infinite-layer CuO2Sr in P4/mmm (+1.5% uniaxial strain along [100]) was studied in PBEsol, where its mean atomic volume equals 13.0 Å³ per atom. As3Ba2I3Ra4 in P-1 was studied in PBEsol, where its mean atomic volume equals 42.7 Å³ per atom. Within PET-OMAD-S (machine-learned potential), Ag2CaGa3 in P6/mmm is found to have a mean atomic volume of 18.7 Å³ per atom. Within r2SCAN, Co8NiRh in P4/m is found to have a mean atomic volume of 11.2 Å³ per atom. monoclinic CaGe2O5 (+1% biaxial strain in the (001) plane) was studied in rigid-ion Morse (force field), where its mean atomic volume equals 12.0 Å³ per atom. As measured, unstrained CaGe2O5 (P1) has a volume of 11.28 Å³/atom (diffraction). Al2As5Ga2In in I-4m2 was studied in PET-OMat-S (machine-learned potential), where its mean atomic volume equals 24.8 Å³ per atom. Pd3Ti in I4/mmm was studied in r2SCAN, where its mean atomic volume equals 14.8 Å³ per atom. When Pd3Ti (Pm-3m) is measured, the volume is 13.94 Å³/atom (diffraction). Within PBEsol, AgAl6Cu in Cmmm is found to have a mean atomic volume of 15.5 Å³ per atom. Within PET-OMat-S (machine-learned potential), BaCaN12 in Pm is found to have a mean atomic volume of 15.3 Å³ per atom. Within MACE-MPA-0 (machine-learned potential), CsK4CuO2Se in P4/mmm (+0.75% uniaxial strain along [001]) is found to have a mean atomic volume of 29.9 Å³ per atom. GeMo2O8Sn in Imm2 was studied in HSE06 (remark: not the ground state), where its mean atomic volume equals 11.0 Å³ per atom. Within PBEsol, RuTa5 in P4/mmm is found to have a mean atomic volume of 16.8 Å³ per atom. Within r2SCAN, Nb6Cu3Ag in Amm2 (-0.75% biaxial strain in the (010) plane) is found to have a mean atomic volume of 16.0 Å³ per atom. Ag2In4Zr in P4/mmm was studied in LDA, where its mean atomic volume equals 20.8 Å³ per atom. Within optB88-vdW, S3SeWZr in P3m1 is found to have a mean atomic volume of 21.2 Å³ per atom. wurtzite-derived Mg2N3Sb was studied in PET-MAD-S 1.6 (machine-learned potential), where its mean atomic volume equals 13.6 Å³ per atom.